Computed values

Q: What does PBEsol give for Rb2ZnGeSe4 in P4_2/mcm, No. 132?
A: The mean atomic volume is 26.2 Å^3/atom.

Task: estimate the SevenNet-0 (machine-learned potential) result for PtAg3Cu4 in Pmm2, No. 25.
Answer: mean atomic volume 14.7 Å^3/atom

Q: What does PET-MAD-S 1.6 (machine-learned potential) give for Zr4SiCdC2 in P-6m2, No. 187?
A: The mean atomic volume is 17.3 Å^3/atom.

Task: estimate the rev-vdW-DF2 result for V2CSb in P6_3/mmc, No. 194.
Answer: mean atomic volume 13.5 Å^3/atom

Q: What does r²SCAN give for MnFe2Pt2Ni5 in P4/mmm?
A: The mean atomic volume is 12.3 Å^3/atom.

Q: What does PBEsol give for TeSe3O in P1, No. 1 (at 1 GPa)?
A: The mean atomic volume is 22.8 Å^3/atom.

Q: What does PBEsol give for CrFe5In2 in I4/mmm, No. 139?
A: The mean atomic volume is 13.2 Å^3/atom.

Q: What does HISS give for Ba2CoPtN in P4/mmm, No. 123 (at 4 GPa)?
A: The mean atomic volume is 22.1 Å^3/atom.

Q: What does PBE give for Mn2Zr3SiSn3 in P6_3/mcm, No. 193?
A: The mean atomic volume is 19.8 Å^3/atom.

Task: estimate the WC result for Ge2PbS3 in P-3m1, No. 164.
Answer: mean atomic volume 21.1 Å^3/atom

Task: estimate the PBEsol result for InAg2SnBi in C2/m, No. 12.
Answer: mean atomic volume 24.5 Å^3/atom

Q: What does HSE06 give for Ge13SiC2 in Cm (-2% uniaxial strain along [001])?
A: The mean atomic volume is 19.3 Å^3/atom.

Q: What does PBEsol give for La2Fe2O3S2 in I4/mmm, No. 139 (no spin)?
A: The mean atomic volume is 14.1 Å^3/atom.

Task: estimate the MEAM (force field) result for FeCo2Ni2 in R3m, No. 160 (+1.5% biaxial strain in the (0001) plane).
Answer: mean atomic volume 11.4 Å^3/atom

Task: estimate the r²SCAN+rVV10 result for hafnium(III) nitride in P6_3/mmc, No. 194 (-0.75% uniaxial strain along [0001]).
Answer: mean atomic volume 11.5 Å^3/atom
Experimentally, unstrained HfN (Fm-3m) has a volume of 11.53 Å³/atom (diffraction).

Task: estimate the GAM result for ordered Cd0.25Zn0.75Se0.75Te0.25 in Ima2, No. 46.
Answer: mean atomic volume 28.1 Å^3/atom